Computed values

Within LDA, As substituting for S in TlGaSSe (P-6m2) (1 in 8) (remark: doubtful: it includes the strain energy of another functional's geometry) is found to have a substitution energy of 1.28 eV.
Within PBE+D3(BJ), a neutral vacancy on the selenium sublattice (next to 3 W) in TaWS2Se2 (P3m1, #156) (24-site supercell) is found to have an average outward displacement of the defect's nearest neighbors of -0.057 Å and a largest host-atom relaxation distance of 0.069 Å.
Al4Sb3As (P-43m) was studied in PET-MAD-S 1.6 (machine-learned potential), where its E_f equals -0.33 eV/atom.
Within GGA-PBEsol, scheelite-type yttrium orthovanadate is found to have an average volume per atom of 11.6 A^3/atom. Measurements on YVO4 (I41/amd) find a volume of 13.28 Å³/atom (diffraction).
Within r²SCAN+rVV10, a sheet of MoPI (P63mc) (2 layers) is found to have a cleavage energy of 0.96 J/m^2.
A neutral native aluminum interstitial in Ga5AlAs6 (P3m1, #156) (36-site supercell) was studied in GGA-PBEsol, where its largest host-atom relaxation distance equals 2.561 Å.
Within RPBE, the (100) surface of TiPtSi2 (Pmn21) (4.0 Å film) is found to have a computed bandgap energy of 0.00 eV.
Within optB88-vdW, a neutral vacancy on the platinum sublattice in B20 PtAl (Al-rich case, periodic cell with 32 atoms) (remark: doubtful: it includes the strain energy of another functional's geometry) is found to have an E_f of -0.27 eV.